First-principles data

When Bi2Ga4O9 (Pbam) is measured, the volume is 11.52 Å³/atom (293 K, diffraction).
Q: What does PBE+D3 give for Bi2Ga4O9 (Pbam)?
A: The V/N is 13 Å3/atom.

Q: What does DFT-PBE give for defect chalcopyrite HgGa2Se4 (I-4)?
A: The formation energy from the elements is -0.5 eV per atom.

Experimentally, MnAs (P63/mmc) has a formation enthalpy of -59.9 kJ/mol, or -0.3104 eV/atom (powder).
Task: estimate the r2SCAN+D4 result for α-MnAs (P6₃/mmc).
Answer: formation energy from the elements -0.5 eV per atom

Task: estimate the revPBE+D3 result for hexagonal Ni₃Ce₇ (P6₃mc) (remark: it relaxed far from the starting structure).
Answer: formation energy from the elements -0.1 eV per atom

Q: What does r2SCAN+D4 give for monoclinic GdNO₅H₂ (P2₁)?
A: The formation energy from the elements is -1.6 eV per atom.

Experiment gives NaClO3 (P213) a = 6.576 Å (295 K).
Q: What does BLYP give for cubic NaClO₃ (P2₁3)?
A: The unit cell dimension a is 6.768 Å.

Task: estimate the DFT (LDA) result for tetragonal Ag₂KSbS₄ (I-42m).
Answer: calculated Eg^dir 1.02 eV

In experiments on MgF2 (P42/mnm), the band gap is 12.2 eV.
Task: estimate the evGW0 result for rutile MgF₂ (P4₂/mnm) (geometry: r2SCAN).
Answer: calculated energy band gap 13.1 eV

Experimentally, Au2V (Cmcm) has a volume of 15.93 Å³/atom (diffraction).
Task: estimate the revPBE result for orthorhombic Au₂V (Cmcm).
Answer: V/N 17 Å3/atom

Task: estimate the optB86b-vdW result for Ni3Sn4 (C2/m).
Answer: incompressibility 106 GPa

Experimentally, AgI (F-43m) has an electronic permittivity of 4.9 (zincblende).
Task: estimate the DFT (r2SCAN) result for AgI (F-43m) (on the r2SCAN+rVV10 structure).
Answer: high-frequency dielectric constant 4.71

Experiment gives SrPbO3 (Pnma) a = 5.954 Å (powder, diffraction, on the paper's own axes).
Task: estimate the hybrid DFT (HSE06) result for orthorhombic SrPbO3 (Pnma).
Answer: unit cell dimension a 5.978 Å, b 8.325 Å and lattice constant c 5.852 Å

Experiment gives ZnGa2O4 (Fd-3m) an electronic permittivity of 3.78 (single crystal, infrared ellipsometry).
Task: estimate the HSE06+D3 result for spinel ZnGa2O4 (Fd-3m).
Answer: high-frequency dielectric constant 3.62

Q: What does HSEsol give for monoclinic TiCaSiO₅ (C2/c)?
A: The calculated energy band gap is 4.8 eV.

In the lab, SrBi2Nb2O9 (Cmc21) shows a band gap of 3.43 eV (orthorhombic).
Task: estimate the QSGW with the vertex result for SrBi2Nb2O9 (Cmc21) (on the r2SCAN structure).
Answer: calculated energy band gap 4.6 eV

When Rb (Im-3m) is measured, a = 5.605 Å (bcc).
Q: What does revTPSS give for bcc Rb?
A: The unit cell dimension a is 5.705 Å.